C1b MnPtSb was studied in DFT (PBE), where its mean density of states in a window of roughly ±0.4 eV centred on E$_{F}$ equals 0.313 states/eV per atom, its spin polarization near the Fermi level equals 65.52 % and its maximum atom-resolved spin moment equals 3.868 μ_B. As measured, MnPtSb (F-43m) has an ordered moment of 4.02 μB (for Mn, XMCD sum rules).
Within r2SCAN meta-GGA, hexagonal NbW$_{2}$MoSe$_{8}$ (P$\bar{6}$m2) is found to have a mean density of states in a window of roughly ±0.4 eV centred on E$_{F}$ of 0.222 states/eV per atom.
Within DFT (PBEsol), a neutral zinc self-interstitial (Zn$_{i}$) in cubic SrZn$_{13}$ (Fm$\bar{3}$c) (28-site supercell) is found to have a mean density of states in a window of roughly ±0.4 eV centred on E$_{F}$ of 0.218 states/eV per atom.
Within DFT (PBE), Mn3PtNi8 (P4/mmm) is found to have a mean density of states in a window of roughly ±0.4 eV centred on E$_{F}$ of 1.002 states/eV per atom, a spin polarization near the Fermi level of 0.15 % and a maximum atom-resolved spin moment of 3.381 μ_B.
A neutral Ti vacancy in Hf2TiCN2 (P3m1) (24-atom cell) was studied in DFT (PBEsol), where its mean density of states in a window of roughly ±0.4 eV centred on E$_{F}$ equals 0.166 states/eV per atom.
Within r2SCAN meta-GGA, carbon replacing nitrogen (CN) (site 2 of 3) in trigonal Hf$_{5}$TiN$_{6}$ (P$\bar{3}$m1) (4.17% C-doped) is found to have a mean density of states in a window of roughly ±0.4 eV centred on E$_{F}$ of 0.304 states/eV per atom.
Zr2AlC MAX phase (P63/mmc) was studied in TPSS, where its mean density of states in a window of roughly ±0.4 eV centred on E$_{F}$ equals 0.386 states/eV per atom.
Sb substituting for Si (next to 4 Sn) in Sn2GeSi (P3m1) (1 in 8) was studied in DFT (PBEsol), where its mean density of states in a window of roughly ±0.4 eV centred on E$_{F}$ equals 0.208 states/eV per atom.
cubic YRh$_{2}$ (Fd$\bar{3}$m) was studied in DFT (PBE) (remark: doubtful: the average over energy may be far from the value at the Fermi level itself, and can even change the other way), where its mean density of states in a window of roughly ±0.4 eV centred on E$_{F}$ equals 0.695 states/eV per atom.
Within DFT (PBE), the neutral nitrogen vacancy (VN) (next to 3 Hf and 3 Zr) in trigonal HfZrTiN$_{3}$ (P3m1) (24-site supercell) is found to have a mean density of states in a window of roughly ±0.4 eV centred on E$_{F}$ of 0.382 states/eV per atom.
Manganese replacing vanadium (Mn$_{V}$) in orthorhombic ScNb$_{2}$VB$_{4}$ (Amm2) (1/4 substitution) was studied in DFT (PBE), where its mean density of states in a window of roughly ±0.4 eV centred on E$_{F}$ equals 0.466 states/eV per atom, its spin polarization near the Fermi level equals 2.60 %, its net spin magnetisation per cell equals 0.722 μ_B and its maximum atom-resolved spin moment equals 1.228 μ_B.
Within optB88-vdW, a neutral Se vacancy in a sheet of NbSe2 (under +2.4% of biaxial strain in its plane, 36-atom cell) (remark: doubtful) is found to have a mean density of states in a window of roughly ±0.4 eV centred on E$_{F}$ of 0.562 states/eV per atom.
Sulfur replacing nitrogen (SN) (next to 1 Hf, 3 Ti and 2 Zr) in monoclinic HfZr$_{2}$Ti$_{3}$N$_{6}$ (Cm) (4.17% S-doped) was studied in r2SCAN+D3(BJ)-ATM, where its mean density of states in a window of roughly ±0.4 eV centred on E$_{F}$ equals 0.381 states/eV per atom.
Within DFT (PBE), TaSi3C4 (P3m1) is found to have a mean density of states in a window of roughly ±0.4 eV centred on E$_{F}$ of 0.278 states/eV per atom.
Within DFT-LDA, tetragonal Zr$_{2}$Ir (I4/mcm) is found to have a mean density of states in a window of roughly ±0.4 eV centred on E$_{F}$ of 1.087 states/eV per atom.
Within DFT (PBEsol), hexagonal TaMoCo$_{6}$ (P$\bar{6}$m2) is found to have a mean density of states in a window of roughly ±0.4 eV centred on E$_{F}$ of 0.950 states/eV per atom.
Within r2SCAN meta-GGA, rhombohedral CdSiCTe (R3m) is found to have a mean density of states in a window of roughly ±0.4 eV centred on E$_{F}$ of 0.155 states/eV per atom.
A neutral C vacancy in Si7C (P-43m) (32-atom cell) was studied in DFT-LDA, where its mean density of states in a window of roughly ±0.4 eV centred on E$_{F}$ equals 0.264 states/eV per atom.
Within DFT (PBE), rhenium replacing niobium (ReNb) in monoclinic SbNbTe$_{4}$ (P2/m) (1/4 substitution) is found to have a mean density of states in a window of roughly ±0.4 eV centred on E$_{F}$ of 0.500 states/eV per atom.
The neutral silicon vacancy (VSi) in hexagonal TaSiC$_{2}$ (P6$_{3}$mc) (32-site supercell) was studied in DFT (PBE), where its mean density of states in a window of roughly ±0.4 eV centred on E$_{F}$ equals 0.341 states/eV per atom.
Within DFT (PBEsol), tellurium replacing selenium (TeSe) in tetragonal Bi$_{2}$Se (I4$_{1}$/amd) (1/8 substitution) is found to have a mean density of states in a window of roughly ±0.4 eV centred on E$_{F}$ of 0.340 states/eV per atom.
Within r2SCAN meta-GGA, rhombohedral BaGe$_{3}$ (R$\bar{3}$m) (remark: doubtful) is found to have a mean density of states in a window of roughly ±0.4 eV centred on E$_{F}$ of 0.396 states/eV per atom.
A neutral beryllium-on-germanium antisite defect (BeGe) (4-fold site) in tetragonal CaBe$_{2}$Ge$_{2}$ (P4/nmm) (30-site supercell) was studied in revTPSS, where its mean density of states in a window of roughly ±0.4 eV centred on E$_{F}$ equals 0.184 states/eV per atom.
Within r2SCAN+rVV10, monoclinic TiSnS$_{4}$ (C2/m) is found to have a mean density of states in a window of roughly ±0.4 eV centred on E$_{F}$ of 0.117 states/eV per atom.
Within r2SCAN meta-GGA, CSi3 (P21/m) is found to have a mean density of states in a window of roughly ±0.4 eV centred on E$_{F}$ of 0.156 states/eV per atom and an ω$_{max}$(Γ) of the simulation cell of 812.1 cm⁻¹.
Within DFT (PBEsol), monoclinic Mo$_{2}$Pt$_{4}$NiSi$_{5}$ (Pm) is found to have a mean density of states in a window of roughly ±0.4 eV centred on E$_{F}$ of 0.464 states/eV per atom.
Within DFT (PBE), mercury replacing indium (HgIn) in orthorhombic Ag$_{6}$InSn (Pmm2) (1/4 substitution) is found to have a mean density of states in a window of roughly ±0.4 eV centred on E$_{F}$ of 0.312 states/eV per atom.
Within PBE+D3(BJ), tungsten-site antimony in WVS4 (P-6m2) (1 out of 4) is found to have a mean density of states in a window of roughly ±0.4 eV centred on E$_{F}$ of 0.428 states/eV per atom, a spin polarization near the Fermi level of -16.81 %, a net spin magnetisation per cell of 2.702 μ_B and a maximum atom-resolved spin moment of 0.604 μ_B.
Within DFT (PBE), cadmium replacing zinc (CdZn) in rhombohedral Mg$_{2}$Cu$_{3}$Zn (R$\bar{3}$m) (1/4 substitution) (remark: doubtful) is found to have a mean density of states in a window of roughly ±0.4 eV centred on E$_{F}$ of 0.392 states/eV per atom.
orthorhombic PtSi was studied in revPBE, where its mean density of states in a window of roughly ±0.4 eV centred on E$_{F}$ equals 0.237 states/eV per atom.
Within DFT (PBEsol), the neutral antimony vacancy (VSb) in NaFe$_{4}$Sb$_{12}$ skutterudite (34-site supercell) is found to have a mean density of states in a window of roughly ±0.4 eV centred on E$_{F}$ of 0.754 states/eV per atom, a spin polarization near the Fermi level of -26.90 %, a net spin magnetisation per cell of 3.108 μ_B and a maximum atom-resolved spin moment of 0.970 μ_B.
tetragonal ordered Hf$_{0.5}$Zr$_{0.5}$N (P4/mmm) (biaxially strained by -0.8% in the (001) plane) was studied in revPBE, where its mean density of states in a window of roughly ±0.4 eV centred on E$_{F}$ equals 0.290 states/eV per atom.